DFT results

As measured, GeO2 (P42/mnm) has a formation enthalpy of -580.1 kJ/mol, or -2.004 eV/atom (298.15 K).
Q: What does LAK give for rutile GeO2 (remark: doubtful: it includes the strain energy of another functional's geometry)?
A: The enthalpy of formation is -1.87 eV atom⁻¹.

Task: estimate the DFT-PBE result for Na2S [P6_3/mmc, No. 194].
Answer: theoretical minimum direct energy gap 1.627 eV

Task: estimate the PET-MAD-S 1.6 (machine-learned potential) result for MgScS2I [I-4m2, No. 119] (under biaxial strain of -0.75% in the (001) plane).
Answer: E_strain 0.553 meV per atom and direction-averaged in-plane stress σip (positive for tension) -0.452 GPa

Task: estimate the HSE06@PBE result for Ba3CdTa2O9 [P-3m1].
Answer: theoretical minimum direct energy gap 5.412 eV